DFT results

Within LDA, orthorhombic TaWMoP₃ (space group Amm2, orthorhombic) (remark: doubtful: it includes the strain energy of another functional's geometry) is found to have a formation enthalpy of -0.76 eV/atom. Within PBE, orthorhombic PtNiSi₂ (space group Pmn2₁, orthorhombic) (+1.5% [010] uniaxial strain) is found to have a near-Fermi-level density of states (DOS, window half-width ≈ 0.2 eV) of 0.275 states/eV per atom. Within RPBE, Pb2TiNbO6 (space group P4/mmm) is found to have a calculated electronic band gap of 0.00 eV. Within PBE, La4MnFe3Si4 (space group P-4m2) (remark: doubtful) is found to have a cell volume per atom of 20.5 Å³ per atom. Experiment gives Li5SbO5 (C2/m) a volume of 9.64 Å³/atom (diffraction). Within r2SCAN, Li5SbO5 (space group C2/m) is found to have a cell volume per atom of 9.6 Å³ per atom. Within PET-OMat-S (machine-learned potential), orthorhombic ordered Sn₀.₅Ge₀.₅O₂ (space group Pmn2₁, orthorhombic) is found to have a cell volume per atom of 11.2 Å³ per atom. Within LDA, hexagonal Ba₂Sn₂Se₃Te₃ (space group P6̄m2, hexagonal) (at a pressure of 2 GPa) is found to have a cell volume per atom of 29.3 Å³ per atom. Within PBE+D3, AlB5N6 (space group P-62m) is found to have a cell volume per atom of 9.9 Å³ per atom. Within LDA, rhombohedral B₅P₃As₂ (space group R3m, rhombohedral) (remark: doubtful: it includes the strain energy of another functional's geometry) is found to have a formation enthalpy of -0.26 eV/atom. Within LDA, monoclinic LiAuI₄ (space group P2₁/c, monoclinic) (under biaxial strain of +0.5% in the (001) plane) is found to have a calculated electronic band gap of 0.37 eV. Ni4MgGa (space group P-6m2) (at 10 GPa) was studied in PBEsol, where its near-Fermi-level density of states (DOS, window half-width ≈ 0.2 eV) equals 0.688 states/eV per atom. trigonal Al₂NP (space group P3m1, trigonal) was studied in vdW-DF, where its K0 equals 101 GPa.